Calculated properties

rocksalt MgO, under uniaxial strain of +1.5% in the [111] direction; rigid-ion Morse (force field); mean atomic volume: 9.6 A^3/atom [experiment: unstrained MgO (Fm-3m): volume = 9.34 Å³/atom (diffraction)]
L12 TiPd3 in Pm-3m; CHGNet 0.3.0 (machine-learned potential); mean atomic volume: 15.2 A^3/atom [experiment: volume = 13.94 Å³/atom (diffraction)]
InGaAsSb in Pmm2, #25, under uniaxial strain of -3% in the [100] direction; DFT (r2SCAN); mean atomic volume: 28.2 A^3/atom
CaVZnF6 in P312, #149; r2SCAN+D3(BJ); mean atomic volume: 13.1 A^3/atom
Cd3ZnO4 in P-43m, #215, biaxially strained by -0.5% in the (110) plane; MACE-MPA-0+D3(BJ) (machine-learned potential); mean atomic volume: 15.3 A^3/atom
half-Heusler ScPdSb; vdW-DF-C09; mean atomic volume: 21.0 A^3/atom
CaPb4S5 in I4/m; DFT (PBEsol); mean atomic volume: 25.1 A^3/atom
TiPtAl in P63/mmc, #194; hybrid DFT (HSE06); mean atomic volume: 15.2 A^3/atom
Fr2MnI6 in Fm-3m; HISS; mean atomic volume: 45.1 A^3/atom
Ga4Sb3P in P-43m, #215; mBEEF; mean atomic volume: 26.4 A^3/atom
SrCuSi in P63/mmc, #194; HISS; mean atomic volume: 22.9 A^3/atom
Ba2NF in R-3m, +2.4% biaxial strain in the (0001) plane; optB88-vdW; mean atomic volume: 23.3 A^3/atom
GeSi2 in P-3m1, #164, biaxially strained by +0.5% in the (0001) plane; DFT (r2SCAN); mean atomic volume: 21.1 A^3/atom
Ti5VAu2 in P-4m2; mBEEF; mean atomic volume: 15.8 A^3/atom
CaGa3 in Pm-3m; DFT (r2SCAN); mean atomic volume: 19.8 A^3/atom
MgCu6In in P-6m2; DFT (PBEsol); mean atomic volume: 13.2 A^3/atom
InGaP2O8 in C2, #5; DFT (PBEsol); mean atomic volume: 15.0 A^3/atom
SrPdP in P-6m2, #187; rMS-RPBEl; mean atomic volume: 22.5 A^3/atom
Mg2AuGaSe4 in I-42m, at 6 GPa; DFT (r2SCAN); mean atomic volume: 23.2 A^3/atom
CdSe in P21/m, at 1.5 GPa; DFT (LDA); mean atomic volume: 25.8 A^3/atom [experiment: CdSe (P63mc) at ambient pressure: volume = 28.05 Å³/atom (diffraction)]
CdMgTe2 in P4/mmm, #123; WC; mean atomic volume: 26.9 A^3/atom
B7P2Bi3Sb2 in R3m, #160, pressurized to 2.5 GPa; Hartree-Fock; mean atomic volume: 17.2 A^3/atom
CsRbF2 in P4/mmm, #123; DFT (r2SCAN); mean atomic volume: 21.8 A^3/atom
AuCu4 in I4/mmm, #139; r2SCAN+SOC; mean atomic volume: 12.7 A^3/atom